Calculated properties

Calculations on V7MnSr16O32 [Pmmm, #47] with r2SCAN+U (remark: the magnetic order is undecided) yield a maximum local magnetic moment of 3.30 Bohr magnetons, a magnetization of 0.00 T and a lowest energy among non-FM spin configurations, referenced to FM of -1 meV per magnetic atom.
Calculations on TlSe-type thallium indium selenide with r2SCAN+rVV10 yield a ΔHf of -0.67 eV per atom.
Calculations on Sr2IrO3 [Immm] with r2SCAN meta-GGA yield a magnetic moment of 0.00 Bohr magnetons per atom.
Calculations on the (001) surface of Cs2Mg2Te3 [C2/m] with the study of adsorption in HSE06+D4 (starting from r2SCAN+rVV10's structures) yield an adsorption energy E_ads of CO calculated using HSE06 with the D4 dispersion correction of -0.21 eV.
In the lab, K2ZrO3 (Pnma) shows a volume of 18.20 Å³/atom (diffraction). With r2SCAN meta-GGA, we obtain for potassium metazirconate (K2ZrO3) [Pnma, #62] an average volume per atom of 17.8 Å3/atom.
Calculations on a (1 1 0)-oriented surface of zinc-blende beryllium telluride with r2SCAN+rVV10 yield a surface energy σ of 0.59 J m⁻².
With r2SCAN+rVV10, we obtain for FeZrP [Pnma, #62] a maximum local magnetic moment of 2.28 Bohr magnetons, a magnetization of 0.00 T, a spin polarization ratio at the Fermi energy (absolute value) of 0.00 % and a lowest energy among non-FM spin configurations, referenced to FM of -77 meV per magnetic atom.
With r2SCAN meta-GGA, we obtain for a neutral vacant O site in SnTi9O20 [C2/m, #12] a change in net magnetic moment per vacancy of 0.00 Bohr magnetons.
With the study of adsorption in the RPA (on RPBE's orbitals and structures), we obtain for a (0 0 1)-oriented surface of TaYGe [P4/nmm, #129] an energy of on-top CO relative to the most favourable alternative site in the random-phase approximation of 0.51 eV.
Calculations on Ti2PbO6 [Pbcn, #60] with the RPA on the rivals' mixture (on r2SCAN's orbitals) yield a RPA energy with respect to decomposition products of 5 meV per atom.
Measurements on HfBaN2 (P4/nmm) find a band gap of 2.17 eV (polycrystal, optical absorption edge). Calculations on HfBaN2 [P4/nmm, #129] with r2SCANh yield a theoretical bandgap of 2.32 eV.
With r2SCAN meta-GGA, we obtain for a neutral vacant Y site in perovskite VYO3 [Pnma, #62] (Y-rich) an energy of formation of 5.92 eV.
With r2SCAN+U, we obtain for a (11-20)-oriented surface of MoSr3O6 [R-3, #148] an adsorption energy of atomic hydrogen on a surface anion of -0.85 eV.
Calculations on a (0 2 1)-oriented surface of Mo3B [Cmcm, #63] with the study of adsorption in HSE06+D4 (starting from r2SCAN's structures) yield a H adsorption energy (HSE06+D4) of -1.342 eV.
With r2SCAN meta-GGA, we obtain for W31Sr [Fm-3m, #225] a magnetic moment of 0.00 Bohr magnetons per atom.
With r2SCAN with spin-orbit coupling, we obtain for MgPb2TeO6 [Fm-3m, #225] a VBM spin splitting (r2SCAN) of 0.000 meV, a r²SCAN linear spin-splitting constant α_VBM of 0.00 eV Å, a r2SCAN Rashba fraction of the VBM spin texture of 0.00 %, a CBM spin splitting (r2SCAN) of 0.000 meV and a r²SCAN linear spin-splitting constant α_CBM of 0.00 eV Å.
With PBE0, we obtain for La2Si3O9 [P63/m, #176] an average volume per atom of 14.8 Å3/atom.
With r2SCAN meta-GGA, we obtain for a (0 2 1)-oriented surface of ε1-tricopper germanide [Pmmn, #59] a surface energy σ of 1.06 J m⁻².
Calculations on a (1 0 1)-oriented surface of BiCaS2I [C2/m, #12] with r2SCAN meta-GGA yield a surface energy σ of 0.24 J m⁻².
With r2SCAN+rVV10, we obtain for AlTi2Ge3 [Amm2, #38] a shear modulus μ of 91 GPa and an elastic modulus of 219 GPa.
With r2SCAN meta-GGA, we obtain for PtCoTi [Cmcm, #63] a ΔHf of -0.61 eV per atom.
With r2SCAN meta-GGA, we obtain for Gd3SbO3 [C2/m, #12] a crystal density of 7.89 g cm⁻³, a formation energy ΔEcp relative to the most competing phases of 13 meV per atom and a cohesion energy of 6.34 eV per atom.
With a constant relaxation time in r2SCAN with spin-orbit coupling, we obtain for B20 ruthenium monosilicide (temperature: 300, doping: 20) a CRTA Seebeck coefficient α at an n-type carrier density of 10²⁰ cm⁻³ and 300 K of -382 uV/K and a constant-relaxation-time thermoelectric power for 10²⁰ holes/cm³ at 300 K of 277 uV/K.
With the study of adsorption in HSE06 (starting from r2SCAN's structures), we obtain for the (11-20) surface of rhombohedral LaAlO3 [R-3c] a hydrogen adsorption energy calculated with the HSE06 hybrid functional of 1.07 eV.